DFT results

Compound & Symmetry & Case & Theory & Remark & Top optical phonon [cm-1] & observed \\
\hline
In4Se5S & Cm, monoclinic & +2.4% uniaxial strain along [010] & rVV10 & without LO-TO splitting & 260 & - \\
GeSi9C2 & Pmm2, orthorhombic & +0.8% uniaxial strain along [100] & DFT (PBEsol) & without LO-TO splitting & 602 & - \\
Ga2AlP3 & P3m1, trigonal & on the lattice of Ga2AlAs3 & DFT (PBEsol) & without LO-TO splitting & 404 & - \\
Ta5Ni2 & I4/mmm, tetragonal & on the lattice of Ta5Pd2 & SevenNet-0 (machine-learned potential) & without LO-TO splitting & 152 & - \\
L12 NbIr3 & - & +2.25% biaxial strain in the (001) plane, other dimensions held & r2SCAN meta-GGA & doubtful: differences from other cells or methods may come from unequal k-meshes, smearings or other settings; without LO-TO splitting & 154 & - \\
bismuth sulfide iodide & C2/m, monoclinic & - & HSE06+D3(BJ) & without LO-TO splitting & 294 & BiSI (Pnma): highest zone-centre phonon = 284 cm⁻¹ (film, Raman) \\
V3Ru & Immm, orthorhombic & - & HSE06 hybrid DFT & without LO-TO splitting & 339 & - \\
Ca2Rh3As & R-3m & -0.5% biaxial strain in the (0001) plane & HSE06 hybrid DFT & without LO-TO splitting & 273 & - \\
CdHgS2 & P-4m2, tetragonal & - & r2SCAN meta-GGA & without LO-TO splitting & 281 & - \\
Cu3Au-type PtNi3 & - & -2% biaxial strain in the (110) plane & PET-OMat-S (machine-learned potential) & without LO-TO splitting & 275 & - \\
Mg2SiGeO6 & C2/m, monoclinic & - & DFT (PBEsol) & without LO-TO splitting & 766 & - \\
Ga5PAs2Sb2 & Imm2, orthorhombic & - & PET-OMat-S (machine-learned potential) & without LO-TO splitting & 330 & - \\
TiCo2In & Fm-3m, cubic & - & SevenNet-l3i5 (machine-learned potential) & without LO-TO splitting & 193 & - \\
Ti3Co2Ag3 & P-62m, hexagonal & on the lattice of Ti3Co2Cu3 & PET-OMat-S (machine-learned potential) & without LO-TO splitting & 288 & - \\
NaLuSb2O6 & R3, rhombohedral & on the lattice of NaLuBi2O6 & r2SCAN meta-GGA & without LO-TO splitting & 657 & - \\
TiCo7 & Fm-3m & - & MACE-MPA-0 (machine-learned potential) & without LO-TO splitting & 272 & - \\
Y2AgSn & Fm-3m, cubic & - & vdW-DF-cx & without LO-TO splitting & 158 & - \\
SrCaNCl & P-6m2, hexagonal & - & r²SCAN+D4 & without LO-TO splitting & 493 & - \\
Mg2HfZr7Zn2 & I4mm, tetragonal & +3% uniaxial strain along [001] & MACE-MPA-0 (machine-learned potential) & without LO-TO splitting & 229 & - \\
InGaAl2N4 & R3m, rhombohedral & - & DFT (PBEsol) & without LO-TO splitting & 766 & - \\
MoPt2-type WPt2 & - & +1% biaxial strain in the (001) plane & HSE12 & without LO-TO splitting & 197 & - \\
KBr2 & R-3m, rhombohedral & - & r²SCAN+D3(BJ)-ATM & without LO-TO splitting & 224 & - \\
PtAu & Pmma, orthorhombic & - & N12 & without LO-TO splitting & 165 & - \\
TaWAs2 & Imm2, orthorhombic & - & PET-OMAD-S (machine-learned potential) & without LO-TO splitting & 271 & - \\